Calculated properties

When trigonal Mo3 S2 Te6 Ti1 [P3m1, no. 156] (at 4.5 GPa) is calculated with r2SCAN+rVV10, the density of states within about 0.4 eV of the Fermi level is 0.302 states/eV per atom. When TaPt4Se8Te2 [P3m1] is calculated with optPBE-vdW, the density of states within about 0.4 eV of the Fermi level is 0.348 states/eV per atom. When trigonal Pt4 Se8 Te2 Zr1 [P3m1, no. 156] is calculated with DFT (LDA), the density of states within about 0.4 eV of the Fermi level is 0.327 states/eV per atom. We ran HISS on hexagonal Ge6 Mn6 Zr1 [P6/mmm, no. 191] (120° spin structure) and found that its density of states within about 0.4 eV of the Fermi level is 0.303 states/eV per atom and its largest spin moment on one atom is 3.458 μB. Experiment gives Ge6 Mn6 Zr1 (P6/mmm) an ordered moment of 2.06 μB (for Mn, 300 K, neutron powder diffraction). We ran DFT-r2SCAN on tetragonal B3 C1 Ni8 [P422, no. 89] (-1.2% equibiaxial strain in (110)) and found that its density of states within about 0.4 eV of the Fermi level is 0.597 states/eV per atom, its energy relative to the unstrained cell is 3.538 meV/atom and its mean in-plane stress, positive in tension is -5.690 GPa. When MnAu5 [Pmmn] (no spin) is calculated with SCAN, the density of states within about 0.4 eV of the Fermi level is 1.092 states/eV per atom. We ran DFT (LDA) on trigonal Cu2 In1 Sn1 [P-3m1, no. 164] (P-3m1 ordering, 25% unlike pairs) and found that its density of states within about 0.4 eV of the Fermi level is 0.344 states/eV per atom and its energy relative to the P-3m1 order with 50% unlike pairs is 5.543 meV/atom. When CoAuAgSn2 [P3m1] (no spin) is calculated with DFT (LDA), the density of states within about 0.4 eV of the Fermi level is 0.465 states/eV per atom. We ran DFT-HSE06 on orthorhombic Au4 Ti1 [Pnma, no. 62] and found that its density of states within about 0.4 eV of the Fermi level is 0.311 states/eV per atom. We ran DFT-HSE06 on triclinic C8 Cr1 Ta4 W1 Zr2 [P-1, no. 2] and found that its density of states within about 0.4 eV of the Fermi level is 0.236 states/eV per atom, its spin polarisation near the Fermi level is -6.91 % and its largest spin moment on one atom is 2.574 μB. When TaSe2 [P-6m2] (+5.4% shear strain between [1-100] and [0001]) is calculated with rev-vdW-DF2, the density of states within about 0.4 eV of the Fermi level is 0.680 states/eV per atom, the energy relative to the unstrained cell is 0.487 meV/atom and the shear stress is -0.316 GPa. We ran DFT-PBEsol on Cu2PtNiAl4 [Imma] and found that its density of states within about 0.4 eV of the Fermi level is 0.248 states/eV per atom, its highest zone-centre vibration of the computed cell is 400.1 cm⁻¹ and its energy relative to the P4/mmm order is -4.825 meV/atom. When Au7In2Ga2 [C2/m] is calculated with DFT-r2SCAN, the density of states within about 0.4 eV of the Fermi level is 0.268 states/eV per atom. We ran r2SCAN+SOC on monoclinic Co2 Cu1 Fe1 Ge8 La4 [Cm, no. 8] (under biaxial strain of -4.5% in the (001) plane, other dimensions fixed) and found that its density of states within about 0.4 eV of the Fermi level is 0.467 states/eV per atom. We ran LDA (VWN) on orthorhombic copper zinc tin sulphide (Cu2ZnSnS4) [Ama2, no. 40] and found that its density of states within about 0.4 eV of the Fermi level is 0.297 states/eV per atom. When FeSe2I [C2/m] is calculated with SOGGA, the density of states within about 0.4 eV of the Fermi level is 0.909 states/eV per atom and the largest spin moment on one atom is 0.761 μB.